Computed values

compound & symmetry & system & theory & result & experiment \\
\hline
RuB$_{2}$ (ruthenium diboride) & Pmmn & - & r2SCAN & highest phonon frequency 829 cm-1; mean phonon frequency 475 cm-1; Debye temperature of the mean phonon frequency 911 K; widest phonon gap 128 cm-1; zero point energy 88.4 meV/atom; isochoric specific heat at 298 K 0.395 J/(g K) & Debye temperature = 720 K (orthorhombic layered, puckered boron honeycomb, calorimetric, low-temperature heat capacity) \\
hexagonal perovskite Ba$_{5}$O$_{15}$Ta$_{4}$ & - & O 1s level, reference: IrO2, in space group 136 & r2SCAN & binding energy from the valence band top 527.78 eV; binding energy shift -2.22 eV; initial state part of the shift -3.63 eV; screening part of the shift 1.42 eV & - \\